rutile tin dioxide, -0.8% uniaxial strain along [110] | HISS | atomic volume 11.7 Å^3/atom; vs measured: unstrained SnO2 (P42/mnm): volume = 11.92 Å³/atom (diffraction)
Cd5 Mg1 S6 in #156 | PET-OMAD-S+D3(BJ) (machine-learned potential) | atomic volume 23.7 Å^3/atom
C1 Ti2 Zn2 in #166 | MACE-MPA-0 (machine-learned potential) | atomic volume 14.4 Å^3/atom
YCuOTe in P4/nmm | SevenNet-0 (machine-learned potential) | atomic volume 19.0 Å^3/atom
Al2 Co2 Si1 in #164 | r2SCAN+rVV10 | atomic volume 12.6 Å^3/atom
Pt1 S1 Se5 Sn2 in #156, at 4 GPa | rVV10 | atomic volume 22.6 Å^3/atom
HfTiCu4In2 in P4/mmm | AM05 | atomic volume 15.2 Å^3/atom
beta1-Cu3Al in #225, +2% uniaxial strain along [001] | mBEEF | atomic volume 12.0 Å^3/atom
Cd2 Ge1 Se4 in #121, +1.6% biaxial strain in the (001) plane | LDA | atomic volume 26.5 Å^3/atom
Mg2 Pb1 Sb4 Si1 in #82 | HSE | atomic volume 33.0 Å^3/atom
In3 Ru6 Ta1 Zr2 in #65 | PET-OMAD-S (machine-learned potential) | atomic volume 16.2 Å^3/atom
tricopper antimonide (Cu3Sb) in #139 | GGA-PBEsol | atomic volume 14.2 Å^3/atom
Al4 Ge2 Y3 in #189 | SCAN+rVV10 | atomic volume 20.0 Å^3/atom
Cd2 Mg2 Se1 Te5 Zn2 in #6 | r²SCAN | atomic volume 31.3 Å^3/atom
Ti2WC2Si in P-6m2 | r2SCAN+D3(BJ)-ATM | atomic volume 11.8 Å^3/atom
MgCd4ZnO6 in Pm | SevenNet-l3i5 (machine-learned potential) | atomic volume 18.8 Å^3/atom